Calculated properties

| formula | symmetry | case | method | remark | result | lab value |
|---|---|---|---|---|---|---|
| Ti3CoSi8 (titanium cobalt silicide) | No. 221 | - | DFT (PBE) | - | cell volume per atom 16.6 Å³ per atom | - |
| ordered In0.5Ga0.5Te | No. 187 | - | PET-OMAD-S+D3(BJ) (machine-learned potential) | - | K0 32 GPa | - |
| ordered Zr0.5Hf0.5C | No. 123 | - | DFT (PBE) | - | cell volume per atom 12.8 Å³ per atom | - |
| CuIn2SnO6 | P-6m2 | at 5 GPa | r2SCAN meta-GGA | - | net magnetization 0.12 μ_B/atom | - |
| wurtzite magnesium telluride | - | - | DFT (PBEsol) | - | cell volume per atom 33.3 Å³ per atom | volume = 32.42 Å³/atom (diffraction) |
| platinum diarsenide | No. 205 | - | rev-vdW-DF2 | - | cell volume per atom 18.6 Å³ per atom | volume = 17.70 Å³/atom (diffraction) |
| GeO3Ti | No. 148 | - | DFT (PBE) | - | mass density 3.570 g cm⁻³; mean nearest-neighbour distance 1.920 angstrom; unit-cell parameter a 5.043 angstrom; lattice constant c 21.35 angstrom; Ge-site bond length averaged over the 6 nearest neighbours 2.721 angstrom | - |
| ordered Ge0.25Si0.75 | No. 160 | - | MACE-MPA-0 (machine-learned potential) | without LO-TO splitting | highest Γ-point phonon frequency 399 cm-1 | Ge0.25Si0.75 (diamond-type random alloy, Fd-3m): highest zone-centre phonon = 502 cm⁻¹ (film, 300 K, Raman scattering) |
| cubic BaMoO3 | - | - | r2SCAN meta-GGA | - | heat of formation -2.66 eV per atom | formation enthalpy = -1234 kJ/mol |
| CaCdCo4O8 (calcium cadmium cobalt oxide) | No. 216 | biaxially strained by +1% in the (001) plane | SevenNet-0 (machine-learned potential) | - | ΔE vs. the undeformed cell 0.234 meV per atom; average of the two in-plane principal stresses (tension taken as positive) 0.272 GPa | - |
| Na2AgI3 | P-3m1 | - | TPSS | - | direction-averaged hole mass mh (harmonic mean) 0.938 m_e | - |
| WNbSSe3 | P3m1 | - | r2SCAN meta-GGA | - | DOS within ~0.2 eV of EF 0.506 states/eV per atom | - |
| Zn3O4 (zinc oxide) | No. 227 | - | DFT (PBE) | - | DOS within ~0.4 eV of EF 0.817 states/eV per atom | - |
| V-Fe-Au-Ga compound V7Fe2Au2Ga | No. 47 | - | DFT (PBE) | - | net magnetization 0.13 μ_B/atom | - |
| Mn-Ir-Ga compound MnIrGa2 | No. 123 | -0.5% uniaxial strain parallel to [100] | DFT (PBEsol) | - | lattice constant c 6.508 angstrom; mass density 12.01 g cm⁻³; mean nearest-neighbour distance 2.595 angstrom; smallest first-neighbour distance of iridium 2.606 angstrom; maximum first-shell Ir–neighbour separation r_max 3.254 angstrom; mean strain normal to the load axis 0.192 % | - |
| ordered Sc0.5In0.5N | No. 123 | - | r²SCAN0 | - | calculated bandgap 2.79 eV | - |
| WGa2B2 (tungsten gallium boride) | No. 44 | biaxially strained by -1.6% in the (100) plane | DFT (PBE) | - | calculated bandgap 0.00 eV | - |
| SrSnSb (strontium tin antimonide) | No. 146 | - | PBE+SOC | doubtful: it includes the strain energy of another functional's geometry | heat of formation -0.48 eV per atom | - |
| TiRu3Al6 | Amm2 | +1% biaxial strain in the (010) plane | r2SCAN meta-GGA | - | unit-cell parameter a 4.397 angstrom; lattice parameter b 4.324 angstrom; lattice constant c 15.02 angstrom; mass density 5.967 g cm⁻³; mean nearest-neighbour distance 2.570 angstrom; smallest first-neighbour distance of titanium 2.658 angstrom | - |
| Mo2N | I41/amd | +1% biaxial strain in the (001) plane | r2SCAN meta-GGA | - | unit-cell parameter a 4.305 angstrom; lattice constant c 7.843 angstrom; mass density 9.408 g cm⁻³; mean nearest-neighbour distance 2.083 angstrom; smallest first-neighbour distance of nitrogen 2.083 angstrom; maximum first-shell N–neighbour separation r_max 2.156 angstrom | unstrained Mo2N (tetragonal, I41/amd): a = 4.2, c = 8.01 Å; unstrained Mo2N (β, tetragonal, I41/amd): density = 9.3 g/cm³ |
| ordered NiSi0.25Ge0.75 | No. 31 | -3% uniaxial strain parallel to [001] | r2SCAN meta-GGA | - | DOS within ~0.4 eV of EF 0.270 states/eV per atom; σ (uniaxial, tension positive) -4.131 GPa | - |
| GaLuO3 (gallium lutetium oxide) | No. 146 | - | optB88-vdW | - | cell volume per atom 12.2 Å³ per atom | - |
| hexagonal close-packed metallic rhodium | - | at 4.5 GPa | rSCAN | - | DOS within ~0.2 eV of EF 1.622 states/eV per atom; mean carrier speed at the Fermi energy 3.931 10⁵ m/s | - |
| F2OPb2 | No. 65 | - | HSE06@PBE | - | calculated bandgap 2.27 eV | - |